First-principles data

Calculations on a sheet of Na2PdCl6 [R-3] (4 layers) with HSE06+D3 (remark: doubtful: the cell may not be fully relaxed) yield a calculated smallest direct gap of 2.983 eV.

With HSEsol, we obtain for Na2PtS2 [No. 71] a calculated smallest direct gap of 2.581 eV.

Calculations on the (100) AlB2PAs2 surface [No. 44] (8.8 Å slab) with WC yield a calculated smallest direct gap of 0.749 eV.

Calculations on the (100) surface of MgHg2Zn2Se5 [I-4m2] (6.2 Å film) with HISS yield a calculated smallest direct gap of 2.328 eV.

With vdW-DF-cx, we obtain for a two-dimensional structure of aluminium monotelluride (AlTe) [No. 12] (2-layer slab) a calculated smallest direct gap of 1.937 eV.

With HSEsol+SOC, we obtain for the (11-20) BaCaAu2As2 surface [No. 164] (4.5 Å slab) a calculated smallest direct gap of 1.286 eV.

Calculations on the (11-20) CsLaTe2 surface [No. 160] (9.3 Å slab) with DFT (PBEsol) yield a calculated smallest direct gap of 1.785 eV.

With mBEEF, we obtain for PtAgO2 [C2/m] a calculated smallest direct gap of 0.964 eV.

With hybrid DFT (HSE06), we obtain for the (10-11) ilmenite-type magnesium metagermanate surface [No. 148] (8.2 Å slab) a calculated smallest direct gap of 4.176 eV. Experiment gives bulk MgGeO3 (Pbca) an optical gap of 5.68 eV (polycrystal, 295 K, diffuse reflectance).

Calculations on the (110) MgScGa surface [No. 216] (9.0 Å slab) with hybrid DFT (HSE06) yield a calculated smallest direct gap of 0.467 eV.

With DFT (PBEsol), we obtain for the (100) surface of MgTiO3 [P-1] (5.0 Å film) a calculated smallest direct gap of 3.568 eV. Experimentally, bulk MgTiO3 (geikielite, R-3) has a band gap of 3.7 eV.

Calculations on the (010) AgZnInSe3 surface [No. 8] (8.3 Å slab) with hybrid DFT (HSE06) yield a calculated smallest direct gap of 2.120 eV.

With hybrid DFT (HSE06), we obtain for Cu2SiSe3 [No. 9] a calculated smallest direct gap of 1.426 eV.

Calculations on ruthenium diselenide (RuSe2) [No. 12] with rVV10 (remark: doubtful: the gap is so narrow that the bands may be crossed or inverted) yield a calculated smallest direct gap of 0.082 eV.

Calculations on Sr3AsSb [No. 59] with HSEsol yield a calculated smallest direct gap of 1.405 eV.

With DFT (r2SCAN), we obtain for Cd2SnSiAs4 [I-4] a calculated smallest direct gap of 0.514 eV.